{"compound": "copper metasilicate (CuSiO₃)", "space_group": "Pmma", "system": "-2.4% biaxial strain in the (001) plane", "method": "r2SCAN+D3(BJ)", "remark": "not the ground state", "net moment [μB per atom]": 0.20}
{"compound": "TaIr₅ intermetallic", "space_group": "C2/m", "method": "PET-OMat-S (machine-learned potential)", "lowest optical phonon at the zone centre (negative if imaginary) [cm⁻¹]": 110.9}
{"compound": "CaNi2Sb2O4Se2", "space_group": "I4/mmm", "system": "-1.2% uniaxial strain along [110]", "method": "r2SCAN+rVV10", "lattice constant a [Å]": 3.714, "lattice constant c [Å]": 25.74, "density [g/cm³]": 5.827, "mean distance to the nearest neighbour [Å]": 2.191, "shortest distance from O to its first shell of neighbours [Å]": 2.073, "longest distance from O to its first shell of neighbours [Å]": 2.073}
{"compound": "TiWMo2Co12", "space_group": "P-6m2", "method": "SCAN+rVV10", "remark": "doubtful: it includes the strain energy of another functional's geometry", "energy of formation [eV per atom]": 0.01}
{"compound": "Lu3CuGeS7", "space_group": "P63", "system": "at 2.5 GPa", "method": "DFT-PBEsol", "calculated smallest direct gap [eV]": 1.630}
{"compound": "molybdenum trioxide (MoO₃)", "space_group": "P6₃", "method": "DFT (LDA)", "hole mass (harmonic mean over directions) [m_e]": 7.646}
{"compound": "platinum copper phosphide (Pt₅CuP)", "space_group": "P4/mmm", "system": "-1.2% uniaxial strain along [100]", "method": "DFT-r2SCAN", "density of states within about 0.2 eV of the Fermi level [states/eV per atom]": 0.722, "energy relative to the unstrained cell [meV/atom]": 0.843, "uniaxial stress, positive in tension [GPa]": -1.595}
{"compound": "Pd₃Au₄ intermetallic", "space_group": "Immm", "method": "mBEEF", "remark": "doubtful: it includes the strain energy of another functional's geometry", "energy of formation [eV per atom]": -0.11}
{"compound": "Co5PtCu", "space_group": "I4mm", "method": "DFT-r2SCAN", "volume [Å³ per atom]": 11.8}
{"compound": "sodium lead antimonide (NaPbSb)", "space_group": "P6₃mc", "method": "mTASK", "hole mass (harmonic mean over directions) [m_e]": 0.290}
{"compound": "LaCrN2", "space_group": "P3121", "method": "MACE-MPA-0 (machine-learned potential)", "shear modulus (Hill average) [GPa]": 52.79, "Young's modulus (Hill average) [GPa]": 140.8, "elastic constant C11 [GPa]": 195.2, "elastic constant C12 [GPa]": 114.5, "elastic constant C13 [GPa]": 103.8, "elastic constant C33 [GPa]": 235.6}
{"compound": "PtNi₇ intermetallic", "space_group": "P6̄m2", "system": "+1.5% uniaxial strain along [11-20]", "method": "PBEsol+DMFT", "largest lasting moment of a d shell in the paramagnet [μB]": 0.442, "largest instantaneous moment of a d shell [μB]": 1.050, "mass enhancement of the quasiparticles": 2.261}
{"compound": "niobium aluminum nitride (Nb₃AlN₂)", "space_group": "P6₃/mmc", "method": "DFT (LDA)", "remark": "doubtful: it includes the strain energy of another functional's geometry", "energy of formation [eV per atom]": -1.07}
{"compound": "C₈H₆S₂", "space_group": "P2₁/c", "method": "r2SCAN+D3(BJ)", "energy of formation [eV per atom]": 0.01}
{"compound": "FeZn13", "space_group": "C2/m", "method": "MACE-MPA-0 (machine-learned potential)", "energy of formation [eV per atom]": -0.03}
{"compound": "LiNbO3-type lithium tantalate", "system": "-1% uniaxial strain along [1-100]", "method": "DFT-PBEsol", "energy relative to the unstrained cell [meV/atom]": 0.774, "uniaxial stress, positive in tension [GPa]": -2.077}
{"compound": "CH₆N₃O₄Re", "space_group": "P1̄", "system": "at 2 GPa", "method": "HSE06+D3(BJ)", "calculated band gap [eV]": 4.63}
{"compound": "CdZnSe2", "space_group": "Pna21", "method": "DFT (LDA)", "calculated band gap [eV]": 0.77, "expt.": "CdZnSe2 (alloy, F-43m): band gap = 2.1 eV (experimental value quoted from Adachi's 2009 compilation)"}
{"compound": "CdTiO3", "space_group": "Pnma", "system": "-1.6% uniaxial strain along [001]", "method": "DFT-HSE06", "calculated band gap [eV]": 3.72, "expt.": "unstrained CdTiO3 (Pnma): band gap = 2.8 eV (powder, diffuse reflectance)"}
{"compound": "Nb₃Ru₂Mo₄ intermetallic", "space_group": "P3̄m1", "method": "DFT-r2SCAN", "bulk modulus [GPa]": 246}
{"compound": "niobium cobalt tin antimonide (Nb₈Co₄SnSb₃)", "space_group": "Cm", "system": "-3.6% biaxial strain in the (100) plane", "method": "DFT-HSE06", "density of states within about 0.4 eV of the Fermi level [states/eV per atom]": 0.511, "energy relative to the unstrained cell [meV/atom]": 47.13, "mean in-plane stress, positive in tension [GPa]": -6.927}
{"compound": "HgCd4SeTe4", "space_group": "Cm", "system": "at 4.5 GPa", "method": "DFT-HSE06", "calculated band gap [eV]": 1.28}
{"compound": "AsS₂", "space_group": "Pa3̄", "method": "DFT (LDA)", "calculated band gap [eV]": 0.00}
{"compound": "iridium tin selenide (IrSnSe₄)", "space_group": "P2/m", "method": "HSE06+D3(BJ)", "calculated band gap [eV]": 0.00}